Crystal & Symmetry & Case & Theory & Result & expt. \\
\hline
La2S2Te & R3m & - & optPBE-vdW & heat of formation -1.98 eV per atom & - \\
CoAuCuBi₃ intermetallic & #164 & - & DFT-PBEsol & DOS near EF (about ±0.4 eV) 0.654 states/eV per atom & - \\
potassium lithium thallium arsenide (KLiTlAs) & #160 & - & DFT-PBEsol & bulk modulus 21 GPa & - \\
Sn₃SiS₄Se₄ & #10 & -0.75% equibiaxial strain in (100) & HSE06+D3 & theoretical direct band gap 1.775 eV; E(ε) − E(0) 1.413 meV per atom; mean in-plane stress (negative in compression) -1.226 GPa & - \\
Nb₅W₂ intermetallic & #166 & - & DFT-r2SCAN & DOS near EF (about ±0.2 eV) 0.984 states/eV per atom & - \\
PCl2 & P-1 & - & vdW-DF-C09 & mh* (harmonic average over directions) 1.137 m_e; GH 9.14 GPa; E_Hill 22.71 GPa; ν (Hill average) 0.243 & - \\
Mg2Ta2O7 & C2/m & - & DFT-HSE06 & heat of formation -2.92 eV per atom & - \\
Cu₂ZnGeTe₄ & #82 & +1.5% uniaxial deformation along [001] & DFT-PBEsol & volume per atom 26.8 Å³/atom & - \\
V4CuAgGa2 & Pm & - & DFT-HSE06 & DOS near EF (about ±0.2 eV) 0.345 states/eV per atom & - \\
barium gold silver germanide (Ba₂AuAg₃Ge₄) & #115 & under 1.5 GPa & DFT-PBEsol & DOS near EF (about ±0.2 eV) 0.472 states/eV per atom & - \\
Cd₆S₂Se₃Te & #6 & +0.8% uniaxial deformation along [001] & GLLB-SC & conduction-band effective mass 0.11 m_e & - \\
palmierite-type Sr₃V₂O₈ & - & +3% biaxial strain parallel to (0001), zero out-of-plane strain & B1WC & theoretical direct band gap 5.313 eV & unstrained Sr3V2O8 (R-3m): optical gap 3.75 eV (powder, diffuse reflectance edge) \\